{"formula": "beta-GaS", "sg": "P63/mmc", "xc": "DFT (LDA)", "formation energy [eV per atom]": -0.73, "expt.": "formation enthalpy -210 kJ/mol, or -1.088 eV/atom (298 K)"}
{"formula": "(111)-oriented Cu3Au-type MnPt₃ surface", "case": "slab thickness = 6.8 Å", "xc": "DFT-PBEsol", "work function [eV]": 5.31}
{"formula": "HfTiSi4", "sg": "F222", "case": "neutral C interstitial, 36-atom cell", "xc": "DFT-r2SCAN", "density of states within about 0.4 eV of the Fermi level [states/eV per atom]": 0.276}
{"formula": "Fe₃Co₅Pt₂", "sg": "P4/mmm", "xc": "DFT-PBE", "lattice constant a [Å]": 2.801, "lattice constant c [Å]": 15.68}
{"formula": "(112̄0)-oriented EuGe2-type strontium digermanide surface", "case": "slab thickness = 8.2 Å", "xc": "PET-OMat-S (machine-learned potential)", "surface energy [J/m²]": 0.64}
{"formula": "(112̄0)-oriented BAlAsSb surface", "sg": "R3m", "case": "slab thickness = 7.7 Å", "xc": "RPBE", "remark": "doubtful: it includes the strain energy of another functional's geometry", "surface energy [J/m²]": 0.59}
{"formula": "MgZnO2", "sg": "P3m1", "case": "neutral Li interstitial, under +1.5% of biaxial strain in the (0001) plane, 36-atom cell", "xc": "DFT (LDA)", "largest shift of a host atom [Å]": 0.181}
{"formula": "indium monotelluride", "case": "(110)-cut slab, thickness ≈ 13 Å, Pb substituted for the outermost In", "xc": "DFT-PBEsol", "mean distance to the nearest neighbour [Å]": 3.019, "height between the outermost atoms [Å]": 11.02, "distance from a replaced site to the nearest atom of the rest of the film [Å]": 3.049}
{"formula": "HfZrN", "sg": "Pmn2₁", "case": "niobium-for-zirconium substitution, 1 in every 8 substituted", "xc": "PET-MAD-S 1.6 (machine-learned potential)", "substitution energy [eV]": 0.59}
{"formula": "zirconium(IV) nitride", "sg": "I4₁/amd", "xc": "r2SCAN+D3(BJ)-ATM", "calculated widest gap near the Fermi level [eV]": 0.957, "calculated gap between filled and empty levels [eV]": 0.957, "expt.": "Zr3N4 (cubic (c-Zr3N4), I-43d): band gap 1.6 eV"}
{"formula": "Ag₂Cu", "case": "(0001)-cut slab, parent-cubic {111} orientation, thickness of about 13 Å, with replacement of the outermost silver by magnesium", "xc": "DFT (LDA)", "calculated band gap [eV]": 0.00}
{"formula": "gallium arsenide", "case": "(101̄0)-cut slab, approximately 10 Å thick", "xc": "HSE06@PBE", "calculated smallest direct gap [eV]": 1.650}
{"formula": "Sr4Zr3SnO12", "sg": "P4/m", "xc": "rigid-ion Morse (force field)", "highest zone-centre vibration of the computed cell [cm⁻¹]": 937.5}
{"formula": "Ga7AsSb6", "sg": "R3m", "case": "Se substituting for Sb (site 2 of 6), 5.56% Se", "xc": "DFT-r2SCAN", "lattice constant a [Å]": 4.296, "lattice constant c [Å]": 73.44, "mean distance from the doped site to its 4 nearest neighbours [Å]": 2.624, "change in volume per atom [%]": -0.066}
{"formula": "(010)-oriented VWSi₄ surface", "sg": "Cmmm", "case": "slab thickness = 3.9 Å", "xc": "DFT-PBE", "density of states within about 0.2 eV of the Fermi level [states/eV per atom]": 1.183}
{"formula": "beta-Ge3N4", "sg": "P63/m", "xc": "DFT-PBEsol", "lattice constant a [Å]": 8.051, "lattice constant c [Å]": 3.082, "density [g/cm³]": 5.259, "mean distance to the nearest neighbour [Å]": 1.836, "shortest distance between two atoms [Å]": 1.834, "expt.": "a = 8.038, c = 3.074 Å (powder); Ge3N4 (phase not stated): density 5.25 g/cm³ (300 K)"}